Computed values

PBE gives face-centered cubic iridium a DOS near E<sub>F</sub> (about ±0.2 eV) of 0.952 states/eV per atom, an average electron speed at the Fermi level of 7.673 10⁵ m/s, a Hill-averaged shear modulus G<sub>H</sub> of 220.9 GPa, a Young's modulus E in the Hill approximation of 547.8 GPa, a C<sub>11</sub> of 585.0 GPa and a C<sub>12</sub> of 233.5 GPa. Experimentally, it has a shear modulus of 208 GPa (293 K), a Young's modulus of 515 GPa (fcc), a C11 of 580 GPa (single crystal, 300 K) and a C12 of 242 GPa (single crystal, 300 K).

LDA gives ordered ZrSe<sub>1.5</sub>Te<sub>0.5</sub> [No. 8] ((100) in-plane biaxial strain of +1%, no out-of-plane cell relaxation) a DOS near E<sub>F</sub> (about ±0.2 eV) of 0.126 states/eV per atom, a strain energy per atom of 1.812 meV per atom and a ⟨σ<sub>∥</sub>⟩ (tension positive) of 1.183 GPa.

optB88-vdW predicts that WMo2C3 [P-6m2] (+2% uniaxial strain along [1-100], other dimensions held) has a DOS near E<sub>F</sub> (about ±0.2 eV) of 0.207 states/eV per atom.

PBE+D3 predicts that In<sub>2</sub>SbF [No. 129] has a DOS near E<sub>F</sub> (about ±0.2 eV) of 0.393 states/eV per atom.

SCAN predicts that Zr<sub>6</sub>CN<sub>3</sub> [No. 146] has a DOS near E<sub>F</sub> (about ±0.2 eV) of 0.596 states/eV per atom.

PBEsol gives Fe<sub>2</sub>CoAu [No. 123] ((110) biaxial strain, ε = -1.5%) a DOS near E<sub>F</sub> (about ±0.2 eV) of 0.956 states/eV per atom, an average electron speed at the Fermi level of 2.801 10⁵ m/s, a DOS spin polarization near E<sub>F</sub> of -66.91 % and a largest atomic spin magnetic moment of 2.674 μ_B.

vdW-DF-cx gives B1 zirconium nitride a DOS near E<sub>F</sub> (about ±0.2 eV) of 0.327 states/eV per atom and an average electron speed at the Fermi level of 10.42 10⁵ m/s.

r2SCAN gives CrTi2VC4 [C2/m] (+1.6% biaxial strain in the (100) plane) a DOS near E<sub>F</sub> (about ±0.2 eV) of 0.491 states/eV per atom, a strain energy per atom of 9.009 meV per atom and a ⟨σ<sub>∥</sub>⟩ (tension positive) of 9.454 GPa.

PBEsol predicts that RhNiCuAl [P4mm] has a DOS near E<sub>F</sub> (about ±0.2 eV) of 0.728 states/eV per atom and an average electron speed at the Fermi level of 2.921 10⁵ m/s.

PBE gives Ge<sub>3</sub>S<sub>2</sub>Se<sub>4</sub> [No. 156] (remark: doubtful) a DOS near E<sub>F</sub> (about ±0.2 eV) of 0.187 states/eV per atom.

rev-vdW-DF2 gives ordered Ti<sub>0.5</sub>Zr<sub>0.5</sub>C [No. 123] a DOS near E<sub>F</sub> (about ±0.2 eV) of 0.156 states/eV per atom, an average electron speed at the Fermi level of 4.818 10⁵ m/s, a Hill-averaged shear modulus G<sub>H</sub> of 169.0 GPa, a Young's modulus E in the Hill approximation of 408.9 GPa, a C<sub>11</sub> of 454.1 GPa and a C<sub>12</sub> of 141.0 GPa.

PBE gives ordered Sn<sub>0.5</sub>Ge<sub>0.125</sub>Si<sub>0.375</sub> [No. 160] ((0001) biaxial strain, ε = +1%) a DOS near E<sub>F</sub> (about ±0.2 eV) of 0.134 states/eV per atom.

PBEsol gives TiTaCoAl [Pmmm] (+1.12% shear strain between [001] and [100]) a DOS near E<sub>F</sub> (about ±0.2 eV) of 1.049 states/eV per atom and an average electron speed at the Fermi level of 3.393 10⁵ m/s.

r2SCAN gives CSi<sub>2</sub> [No. 156] a DOS near E<sub>F</sub> (about ±0.2 eV) of 0.167 states/eV per atom.

r2SCAN+SOC gives Ge<sub>7</sub>C [No. 38] a DOS near E<sub>F</sub> (about ±0.2 eV) of 0.093 states/eV per atom.

r2SCAN gives a 2D form of ordered PtSe<sub>0.5</sub>Te<sub>0.5</sub> (in the Pt<sub>2</sub>STe lattice) a DOS near E<sub>F</sub> (about ±0.2 eV) of 0.538 states/eV per atom.

PBE predicts that LaPdGa<sub>6</sub> [No. 123] ((110) biaxial strain, ε = -2.4%) has a DOS near E<sub>F</sub> (about ±0.2 eV) of 0.297 states/eV per atom, a strain energy per atom of 7.615 meV per atom and a ⟨σ<sub>∥</sub>⟩ (tension positive) of -2.430 GPa.

PBE predicts that TiN (titanium nitride) [No. 139] has a DOS near E<sub>F</sub> (about ±0.2 eV) of 0.597 states/eV per atom, an average electron speed at the Fermi level of 3.785 10⁵ m/s, a DOS spin polarization near E<sub>F</sub> of -1.62 % and a largest atomic spin magnetic moment of 0.090 μ_B.

PBEsol gives rock salt holmium bismuthide (strained +1.5% in shear between [110] and [001]) (remark: doubtful) a DOS near E<sub>F</sub> (about ±0.2 eV) of 1.909 states/eV per atom, an average electron speed at the Fermi level of 1.413 10⁵ m/s, a DOS spin polarization near E<sub>F</sub> of -80.07 % and a strain energy per atom of -14.07 meV per atom.

r2SCAN predicts that NbErO4 [I-4m2, #119] has a DOS near E<sub>F</sub> (about ±0.2 eV) of 0.922 states/eV per atom, a DOS spin polarization near E<sub>F</sub> of -99.99 % and a largest atomic spin magnetic moment of 2.932 μ_B.

r2SCAN+SOC gives Ag6GaSb [P-6m2] a DOS near E<sub>F</sub> (about ±0.2 eV) of 0.247 states/eV per atom.

GFN1-xTB (tight binding) predicts that NbMoSe4 [P-6m2] (remark: doubtful: it relaxed to a cell whose proportions differ from the given one's by over 8%) has a DOS near E<sub>F</sub> (about ±0.2 eV) of 0.825 states/eV per atom.

PBEsol predicts that Cu<sub>2</sub>ZnSnO<sub>4</sub> [No. 164] ((0001) biaxial strain, ε = -2.4%) (remark: doubtful) has a DOS near E<sub>F</sub> (about ±0.2 eV) of 0.441 states/eV per atom.

r2SCAN gives Ni (nickel) [No. 194] a DOS near E<sub>F</sub> (about ±0.2 eV) of 1.204 states/eV per atom, an average electron speed at the Fermi level of 2.722 10⁵ m/s, a DOS spin polarization near E<sub>F</sub> of -75.56 % and a largest atomic spin magnetic moment of 0.743 μ_B. Experiment gives Ni (fcc, Fm-3m) an ordered moment of 0.6 μB (for Ni, 0 K, neutron diffraction).

r2SCAN gives ZrAu [No. 221] a DOS near E<sub>F</sub> (about ±0.2 eV) of 1.363 states/eV per atom and an average electron speed at the Fermi level of 3.551 10⁵ m/s.

LDA predicts that GeSiCSn [No. 25] has a DOS near E<sub>F</sub> (about ±0.2 eV) of 0.274 states/eV per atom and an average electron speed at the Fermi level of 8.230 10⁵ m/s.

r2SCAN predicts that IrPtNi<sub>2</sub>Si<sub>4</sub> [No. 6] has a DOS near E<sub>F</sub> (about ±0.2 eV) of 0.257 states/eV per atom.

PBEsol gives NbWO<sub>5</sub> [No. 107] a DOS near E<sub>F</sub> (about ±0.2 eV) of 0.270 states/eV per atom.

PBEsol predicts that MoRu [P-6m2] (+2.4% biaxial strain in the (0001) plane) has a DOS near E<sub>F</sub> (about ±0.2 eV) of 1.080 states/eV per atom, an average electron speed at the Fermi level of 4.436 10⁵ m/s, a strain energy per atom of 28.90 meV per atom and a ⟨σ<sub>∥</sub>⟩ (tension positive) of 12.41 GPa.

LDA predicts that InBNSb [R3m] has a DOS near E<sub>F</sub> (about ±0.2 eV) of 0.125 states/eV per atom.

r2SCAN predicts that RuAl (ruthenium aluminide) [No. 198] (in the RuSi lattice) has a DOS near E<sub>F</sub> (about ±0.2 eV) of 0.644 states/eV per atom.

r2SCAN predicts that LaTi<sub>2</sub>BiO<sub>6</sub> [No. 8] has a DOS near E<sub>F</sub> (about ±0.2 eV) of 0.192 states/eV per atom.